NaCu2NbS4 (Ama2): theory against experiment

Volume: calculated: r²SCAN+rVV10 22.52 Å³/atom; DFT-PBE 24.92 Å³/atom; r²SCANh 24.02 Å³/atom; DFT-r2SCAN 23.92 Å³/atom | expt.: 23.76 Å³/atom (293 K, diffraction); 23.40 Å³/atom (150 K, diffraction)